SnSiP₂ (R3m) by PET-MAD-S 1.6 (machine-learned potential) (remark: doubtful: it includes the strain energy of another functional's geometry) -> formation energy from the elements -0.04 eV atom⁻¹
Sn3STe2 (P-3m1) by PBE -> mean atomic volume 30.0 Å^3/atom
CuInGeS4 (I-4), +2.4% biaxial strain in the (001) plane by PBE -> strain component in the direction normal to (001) -2.765 %
MnAg (Pm-3m), on the lattice of CdAg by r²SCAN -> elastic stiffness coefficient c12 45.04 GPa, elastic stiffness coefficient c44 47.98 GPa, largest atomic spin magnetic moment 4.372 μ_B, VRH Poisson's ratio 0.280
SI (Aea2) by LDA (remark: doubtful: it relaxed to a cell whose proportions differ from the given one's by over 8%) -> directional harmonic mean hole mass ⟨1/mh*⟩⁻¹ 0.431 m_e
ReGe₂ (I4/mmm) by PBE -> minimum optical phonon frequency ω_min at the Γ point (imaginary modes negative) 142.2 cm^-1
Bi4Sn (I4/mmm) by PBE+D3 (remark: without LO-TO splitting) -> highest-frequency Γ mode without LO–TO splitting 74 cm^-1
TaFe3 (Fm-3m) by MACE-MPA-0 (machine-learned potential) -> incompressibility 197 GPa
Hf₃SiO₈ (C2/m) by PBEsol -> mean atomic volume 11.1 Å^3/atom
ScCuSTe (Pmm2), -3% uniaxial strain along [001] by r²SCAN -> minimum optical phonon frequency ω_min at the Γ point (imaginary modes negative) 65.05 cm^-1
MgZn₂O₃ (Imm2), +1% biaxial strain in the (001) plane by PBE -> total (electronic + ionic) dielectric constant 8.6
Heusler Ni2MnSn (Fm-3m), +1.6% biaxial strain in the (111) plane, other dimensions held by rSCAN -> theoretical band gap 0.00 eV
Zr₃Ge₃N₈ (R3) by PBE -> mean atomic volume 13.8 Å^3/atom
PbSiCSn (R3m), +1.5% shear strain between [1-100] and [0001] by LDA -> theoretical band gap 0.00 eV
Fe₁₄CoNi (Cmmm), +2% biaxial strain in the (001) plane, other dimensions held by SevenNet-0 (machine-learned potential) -> strain energy per atom 12.41 meV atom⁻¹, ⟨σ∥⟩ (tension positive) 8.395 GPa
NaLiHg (P-6m2), on the lattice of NaAuHg by PBE -> minimum optical phonon frequency ω_min at the Γ point (imaginary modes negative) -49.23 cm^-1
SnSi₂O₆ (C2) by PET-OMAD-S (machine-learned potential) -> mean atomic volume 14.2 Å^3/atom
SiTi (Fm-3m), -0.5% biaxial strain in the (001) plane by PBE -> density 3.844 g/cm^3, mean nearest-neighbour (NN) spacing 2.535 Å, shortest Si nearest-neighbour distance 2.535 Å, longest Si bond length in the first coordination shell 2.553 Å, strain component in the direction normal to (001) 0.177 %; vs measured: unstrained SiTi (Pnma): density = 4.21 g/cm³ (X-ray)
MgZn₃O₄ (Amm2) by PBE (remark: doubtful) -> total (electronic + ionic) dielectric constant 8.6
Y₂Sc₂GaN₅ (R3m) by SevenNet-l3i5 (machine-learned potential) -> minimum optical phonon frequency ω_min at the Γ point (imaginary modes negative) 81.22 cm^-1
Ta₂AuLi (Pmmm) by MACE-MPA-0 (machine-learned potential) -> formation energy from the elements 0.18 eV atom⁻¹
cubic perovskite calcium stannate (Pm-3m) by r²SCAN -> mean atomic volume 13.0 Å^3/atom; vs measured: volume = 10.97 Å³/atom (diffraction)
Ga₂AlAs₃ (P3m1), +1.2% biaxial strain in the (0001) plane by GFN1-xTB (tight binding) -> mean atomic volume 23.6 Å^3/atom
AuPd₄ (R-3m) by PW91 -> density of states N(E) averaged over approximately EF ± 0.2 eV 1.757 states/eV per atom
Li5TaO5 (C2/m), +1.6% uniaxial strain along [100] by PET-MAD-S 1.6 (machine-learned potential) -> strain energy per atom 1.185 meV atom⁻¹, σ (uniaxial, tension positive) 2.439 GPa
ZrSSe (P-3m1), on the lattice of SnSSe by PBE+D3(BJ) -> mean nearest-neighbour (NN) spacing 2.637 Å, average Zr-site bond length (6 nearest neighbors) 2.637 Å
cubic cesium hexafluoroaluminate (Fm-3m), -1% uniaxial strain along [110] by PBEsol -> strain energy per atom 0.113 meV atom⁻¹, σ (uniaxial, tension positive) -0.135 GPa
GeNbCSn (Pmm2) by PET-OMat-S (machine-learned potential) (remark: doubtful: it relaxed to a cell whose proportions differ from the given one's by over 8%) -> minimum optical phonon frequency ω_min at the Γ point (imaginary modes negative) 40.83 cm^-1
TaSbV2O10 (Pm) by PBE -> theoretical Eg (direct) 1.541 eV
PdNiGeSi (Pm), at 9 GPa by r²SCAN -> longest Ge bond length in the first coordination shell 2.743 Å, volume change -4.983 %
Ba₂ZnTeO₆ (Fm-3m) by PBEsol -> minimum optical phonon frequency ω_min at the Γ point (imaginary modes negative) 112.9 cm^-1
GaAl2P3 (Cmc21), Cmc21 order with 44% unlike pairs by PBE -> configurational energy (Cm ordering taken as zero) -0.033 meV atom⁻¹